DFT results

We ran PET-OMAD-S (machine-learned potential) on ordered Hf0.25Zr0.75O2 in No. 1 and found that its volume is 11.1 Å³ per atom. We ran DFT (PBEsol) on the Fe-Mn-Pt-Ni compound FeMnPt3Ni in No. 99 (pressurized to 4 GPa) (remark: not the ground state) and found that its volume is 13.0 Å³ per atom. We ran MACE-MPA-0 (machine-learned potential) on the Cr-Co-Ni compound CrCo2Ni9 in No. 123 and found that its volume is 11.1 Å³ per atom. When Mo2Ru3 in P3m1 (-0.75% uniaxial strain along [0001]) is calculated with DFT (PBEsol), the volume is 14.1 Å³ per atom. When indium gallium aluminum phosphide (In2Ga4AlP7) in No. 160 (pressurized to 4.5 GPa) is calculated with GFN1-xTB (tight binding), the volume is 21.9 Å³ per atom. We ran DFT (PBEsol) on Pb3GeO in No. 221 and found that its volume is 24.0 Å³ per atom. We ran hybrid DFT (HSE06) on SrCd6ZnAg3 in Amm2 (at 6 GPa) and found that its volume is 20.7 Å³ per atom. We ran TM on calcium lanthanum yttrium telluride (CaLaY2Te4) in No. 74 (Imma ordering, 46% unlike pairs) and found that its volume is 30.3 Å³ per atom. When double perovskite MoFeBa2O6 ((110) in-plane biaxial strain of -1.6%) is calculated with DFT (r2SCAN), the volume is 12.9 Å³ per atom. Measurements on unstrained MoFeBa2O6 (Fm-3m) find a volume of 13.13 Å³/atom (diffraction). We ran DFT (r2SCAN) on Co7Cu in Fm-3m and found that its volume is 10.9 Å³ per atom. When Zn4Hg4SeSTe6 in No. 1 ((001) in-plane biaxial strain of +1.2%) is calculated with DFT (PBEsol), the volume is 29.7 Å³ per atom. When BaSr2Sc2O6 in I4/mmm is calculated with DFT (PBEsol), the volume is 15.4 Å³ per atom. We ran DFT (r2SCAN) on the Ta-Cr-Fe compound Ta2CrFe in No. 225 and found that its volume is 14.3 Å³ per atom. When CSe2 in No. 62 (pressurized to 2 GPa) is calculated with HSE06+D3, the volume is 25.8 Å³ per atom. We ran DFT (PBEsol) on MnP-type ZrTe in No. 62 (pressurized to 2 GPa) and found that its volume is 23.3 Å³ per atom. Experiment gives ZrTe (Pnma) at ambient pressure a volume of 24.20 Å³/atom (293 K, diffraction). We ran PET-OMat-S+D3(BJ) (machine-learned potential) on In4Al2P3Sb2As in R3 (-0.75% biaxial strain in the (10-10) plane) and found that its volume is 26.6 Å³ per atom.